First-principles data

SevenNet-0 (machine-learned potential) gives monoclinic tungsten diphosphide (+1% (010) biaxial strain) a volume of 15.0 Å³/atom. Experiment gives unstrained WP2 (C2/m) a volume of 14.60 Å³/atom (diffraction).
DFT (PBEsol) gives MnCoGe (P6₃/mmc, No. 194) an electronic density of states near the Fermi level (within about 0.2 eV) of 0.800 states/eV per atom, a spin polarization near EF of -12.42 % and a max. atomic spin moment ms of 2.392 μ_B. In experiments on it, the ordered moment is 2.4 μB (hexagonal Ni2In-type, for Mn, NMR).
PET-OMat-S (machine-learned potential) predicts that Cu₂AlGaO₄ (Imm2, No. 44) (-1% (001) biaxial strain) has a volume of 10.7 Å³/atom.
PET-OMat-S (machine-learned potential) predicts that Ac3Si (P63/mmc) has a C44 of 20.20 GPa and a νH of 0.409.
GFN1-xTB (tight binding) predicts that WMoS₃Se (P3m1, No. 156) (-1% (0001) biaxial strain) (remark: doubtful: it relaxed to a cell whose proportions differ from the given one's by over 8%) has a volume of 17.4 Å³/atom.
PBE+D3(BJ) gives TiPtSe₄ (P2/m, No. 10) a formation energy per atom of -0.65 eV per atom.
DFT (r2SCAN) predicts that HfW₂TiO₈ (P2/m, No. 10) (+1.2% (001) biaxial strain) has a volume of 11.5 Å³/atom.
rVV10 gives Au₈WSSe₆ (P3m1, No. 156) (using the In₈WSSe₆ cell parameters) a ⟨dNN⟩ of 2.519 Å and a mean first-shell distance at the Au site of 2.645 Å.
DFT-LDA predicts that Mo₆NiS₈ (R3̄, No. 148) (at p = 4 GPa) has an electronic density of states near the Fermi level (within about 0.4 eV) of 0.635 states/eV per atom and a max. atomic spin moment ms of 0.001 μ_B.
DFT (PBEsol) gives ZrNi (R3̄m, No. 166) (at p = 7.5 GPa) a theoretical density of 7.662 g/cm^3, a ⟨dNN⟩ of 2.559 Å and a shortest Ni–X distance (X any atom) of 2.559 Å.
DFT (r2SCAN) predicts that Li₅PS₄Cl₂ (Amm2, No. 38) (-1.5% strain applied along the [010] axis) has a volume of 18.3 Å³/atom.
DFT-LDA gives platinum disulfide (PtS₂) (P3̄m1, No. 164) (+1.6% strain applied along the [11̄00] axis) a strain energy Es of 2.420 meV atom⁻¹ and a uniaxial stress (tension positive) of 3.086 GPa.